r2SCAN+U run on Ca2AlVO6 [R-3] finished: formation energy = -3.10 eV atom⁻¹
HSE06+D3 run on BiITe [P6₃mc, no. 186] finished: formation energy = -0.37 eV atom⁻¹ [measured: BiITe (P3m1): formation enthalpy -82.58 kJ/mol (298 K, EMF data of Aliev and Babanly 2008)]